| Formula | Symmetry | System | Theory | Volume [Å³ per atom] | experimental value |
|---|---|---|---|---|---|
| Cs$_3$AuGe$_4$ | Pmmn | uniaxially strained by -1.5% along [010] | PET-OMAD-S (machine-learned potential) | 34.7 | unstrained Cs3AuGe4 (Pmmn): volume = 35.69 Å³/atom (diffraction) |